Task: estimate the r2SCAN+D3(BJ) result for ZnP2O4H4 [Pmma].
Answer: lattice parameter along the a axis 6.387 Å, lattice parameter b 5.355 Å and cell parameter along the c axis 7.230 Å

Q: What does rVV10 give for CoPdSb4 [P21/c]?
A: The D(E) averaged from about 0.4 eV below to about 0.4 eV above EF is 0.545 states/eV per atom.

Task: estimate the r2SCAN+rVV10 result for substitutional N on the O site (N_O) (2-fold site) in Ga2CaAs2O7 [R32] (1 in 21).
Answer: substitutional energy 4.69 eV

Task: estimate the r²SCAN result for Sn4AuCu3Sr2 [P1].
Answer: mass per unit volume 7.441 g/cm3, mean nearest-neighbour (NN) spacing 2.738 Å, lattice parameter along the a axis 6.072 Å, lattice parameter b 6.584 Å, cell parameter along the c axis 6.587 Å and mean interatomic distance between copper and its 6 nearest neighbouring atoms 2.654 Å

Q: What does r²SCAN give for neutral antisite Hf on the In sublattice (Hf_In) (site 3 of 3) in In5Hf4Sc [P4/mmm] (40-atom cell)?
A: The D(E) averaged from about 0.4 eV below to about 0.4 eV above EF is 0.664 states/eV per atom.

Task: estimate the PBEsol result for a (11-20) film of Ba2AuCu (about 9 Å thick, with Hg for the outermost Au).
Answer: electron work function 2.70 eV

Task: estimate the r²SCAN result for substitutional P on the O site (P_O) (site 2 of 3) in ZnCd3O4 [Pmn21] (1 in 16).
Answer: total magnetization of the cell 1 μB and maximum spin magnetic moment on a single atom 0.352 μB

Task: estimate the HISS result for a neutral Ni-site vacancy (V_Ni) (next to 6 Ge, 4 Ni and 1 Pt) in PtNi5PdGe4 [P3m1] (33-atom cell).
Answer: D(E) averaged from about 0.4 eV below to about 0.4 eV above EF 0.328 states/eV per atom

Q: What does SOGGA give for a (110) film of AlCr4 (about 9 Å thick ({310} on the underlying cubic axes), with Mo for the outermost Cr)?
A: The calculated VBM–CBM gap is 0.00 eV.

Q: What does SCAN+rVV10 give for Y9In3N2 [P-3m1]?
A: The D(E) averaged from about 0.4 eV below to about 0.4 eV above EF is 0.703 states/eV per atom.

Q: What does r²SCAN give for a neutral Nb-site vacancy (V_Nb) (site 2 of 3) in RhNb7 [R-3m] (32-atom cell)?
A: The D(E) averaged from about 0.4 eV below to about 0.4 eV above EF is 0.880 states/eV per atom.

Task: estimate the r²SCAN result for gamma-ZrH [P42/mmc].
Answer: lattice parameter along the a axis 3.250 Å, cell parameter along the c axis 4.965 Å, mass per unit volume 5.842 g/cm3, mean nearest-neighbour (NN) spacing 2.045 Å and mean interatomic distance between hydrogen and its 4 nearest neighbouring atoms 2.045 Å
In experiments on it, a = 3.243, c = 4.948 Å (diffraction).

Q: What does r2SCAN+rVV10+SOC give for the (001) surface of Hf2Ti2N3 [C2/m] (5.1 Å film)?
A: The surface energy is 2.49 J/m2.

Task: estimate the HSE06 result for InSc3Y2N6 [Pmmm].
Answer: calculated largest energy gap near the Fermi level 1.460 eV and calculated highest occupied to lowest unoccupied eigenvalue gap 1.460 eV

Q: What does optB86b-vdW give for KRb2TeH [P4/mmm]?
A: The calculated largest energy gap near the Fermi level is 2.435 eV and the calculated highest occupied to lowest unoccupied eigenvalue gap is 2.435 eV.

Q: What does HSE06+D3 give for a sheet of Mo2TiS3Se3 [Cm] (1 layer)?
A: The mean nearest-neighbour (NN) spacing is 2.415 Å, the distance between the outermost atomic planes is 3.428 Å, the lattice parameter along the a axis is 3.253 Å and the lattice parameter b is 16.94 Å.

Task: estimate the LDA result for substitutional Sr on the La site (Sr_La) (site 1 of 2) in cubic La2O3 [Ia-3] (1 in 16) (remark: doubtful).
Answer: total magnetization of the cell 0.215 μB and maximum spin magnetic moment on a single atom 0.019 μB

Q: What does LDA give for the (001) surface of γ-MnO2 [C2/m] (19.6 Å film) (remark: not the ground state)?
A: The maximum spin magnetic moment on a single atom is 2.959 μB.

Q: What does rev-vdW-DF2 give for substitutional Nb on the vanadium site (Nb_V) (site 1 of 2) in Ga2RuV5 [P-4m2] (1 in 20)?
A: The D(E) averaged from about 0.4 eV below to about 0.4 eV above EF is 1.031 states/eV per atom.

Task: estimate the optPBE-vdW result for the SnRh8(110) surface [I4/mmm] (11.5 Å film) (remark: doubtful: it includes the strain energy of another functional's geometry).
Answer: surface energy 2.39 J/m2

Q: What does PBEsol give for FeMn3Ni4 [I4/mmm]?
A: The D(E) averaged from about 0.4 eV below to about 0.4 eV above EF is 1.031 states/eV per atom, the spin polarization around the Fermi energy is -28.56 %, the maximum spin magnetic moment on a single atom is 3.333 μB, the magnetocrystalline anisotropy K per atom (K > 0 for an easy axis) is 0.010 meV/atom, the Ku is 0.136 MJ/m³ and the orbital moment m_orb of the most strongly magnetic element is 0.010 μB.

Q: What does HSE06 give for the Cu2AuSiS4(100) surface [I-42m] (10.7 Å film) (remark: doubtful: it includes the strain energy of another functional's geometry)?
A: The surface energy is 0.42 J/m2.

Q: What does WC give for Nb6AlMg2C3 [Cm]?
A: The calculated VBM–CBM gap is 0.00 eV.

Task: estimate the HSE06 result for IrYCa [F-43m].
Answer: calculated VBM–CBM gap 0.00 eV